First-principles data

CaO2 (Cmcm) / MACE-MPA-0 (machine-learned potential) / atomic volume 15 Å³/atom
NaPt2Te3 (No. 166) / DFT-PBEsol / atomic volume 27 Å³/atom
Ca2SrWO6 (No. 12) / r2SCAN+D3(BJ) / atomic volume 14 Å³/atom
Zn3In2O6 (No. 160), biaxial ε∥ = +1.5%, (0001) plane / DFT-PBEsol / atomic volume 13 Å³/atom
In2GaP3 (I-4m2), at 2 GPa / DFT-PBEsol / atomic volume 23 Å³/atom
Hf2AlC MAX phase (No. 194) / SevenNet-0 (machine-learned potential) / atomic volume 17 Å³/atom
Nb4N5 (I4/m), -1.6% biaxial strain in the (001) plane / DFT (r2SCAN) / atomic volume 11 Å³/atom [lab value: unstrained Nb4N5 (I4/m): volume = 11.28 Å³/atom (diffraction)]
Mo2RuNi (Pmm2) / HISS / atomic volume 13 Å³/atom
RuNi7 (No. 225) / hybrid DFT (HSE06) / atomic volume 11 Å³/atom
InAl2P2Sb (No. 156) / DFT-PBEsol / atomic volume 24 Å³/atom
La3YO (No. 221), at p = 0.5 GPa / AM05 / atomic volume 26 Å³/atom
Ni4AgSb (No. 12) / DFT (LDA) / atomic volume 13 Å³/atom
Hf2WSi6 (No. 21) / rMS-RPBEl / atomic volume 15 Å³/atom
Be4CdZn3S8 (No. 156) / PET-MAD-S 1.6 (machine-learned potential) / atomic volume 18 Å³/atom
BaFe2PAs (No. 42) / r2SCAN-L / atomic volume 19 Å³/atom
ZnSe (zinc monoselenide) (No. 59) / DFT-PBEsol / atomic volume 24 Å³/atom [lab value: ZnSe (F-43m): volume = 22.76 Å³/atom (diffraction)]
MnFe (No. 187) / DFT (LDA) / atomic volume 10 Å³/atom
Hf3ZrGe4Sb4 (No. 107), at p = 2 GPa / PET-OMat-S (machine-learned potential) / atomic volume 21 Å³/atom
In2BP3 (No. 119), biaxial ε∥ = -1.2%, (001) plane / DFT-PBEsol / atomic volume 20 Å³/atom
MgPd2Ga (No. 225) / DFT (r2SCAN) / atomic volume 15 Å³/atom
V2RhGa (No. 123) / MACE-MPA-0 (machine-learned potential) / atomic volume 14 Å³/atom
WMoSn (No. 139), biaxial ε∥ = +0.5%, (001) plane / hybrid DFT (HSE06) / atomic volume 19 Å³/atom
KInS2 (R-3m) / DFT-PBEsol / atomic volume 24 Å³/atom [lab value: KInS2 (C2/c): volume = 27.91 Å³/atom (diffraction)]
cadmium silicon diphosphide chalcopyrite, +3.6% [110] uniaxial strain / DFT (r2SCAN) / atomic volume 22 Å³/atom
TiSn2 (No. 140) / DFT (r2SCAN) / atomic volume 23 Å³/atom
LuNi2B2C (lutetium nickel borocarbide) (No. 139), +1.5% [001] uniaxial strain / AM05 / atomic volume 10 Å³/atom
Ruddlesden-Popper Ba2SnO4 (I4/mmm), +1.5% uniaxial strain along [100] / DFT-PBEsol / atomic volume 16 Å³/atom [lab value: unstrained Ba2SnO4 (I4/mmm): volume = 16.17 Å³/atom (diffraction)]
BaMg2AgZn (No. 107) / SOGGA / atomic volume 25 Å³/atom
CdMgSSe (No. 156) / DFT (LDA) / atomic volume 25 Å³/atom
InSn (No. 2) / HISS+SOC / atomic volume 27 Å³/atom
CdTe (cadmium(II) telluride) / DFT (r2SCAN) / atomic volume 35 Å³/atom [lab value: volume = 34.01 Å³/atom (diffraction)]
KGaTe2 (No. 140) / DFT-PBEsol / atomic volume 31 Å³/atom